First-principles data

At the PBEsol ΔSCF, scaled to measurement level, strontium bromide iodide in #62 shows a position of the lowest-energy 4f-5d absorption band of trivalent cerium of 4.04 eV and a Ce³⁺ 5d → 4f emission band position of 3.45 eV.
At the PBEsol ΔSCF, scaled to measurement level, calcium hexafluorophosphate in #148 shows a position of the lowest-energy 4f-5d absorption band of trivalent cerium of 5.18 eV.
According to PBEsol ΔSCF, scaled to measurement, Sr<sub>3</sub>H<sub>10</sub>B<sub>2</sub>F<sub>2</sub> in #2 has a position of the lowest-energy 4f-5d absorption band of trivalent cerium of 1.84 eV and a Ce³⁺ 5d → 4f emission band position of 1.37 eV.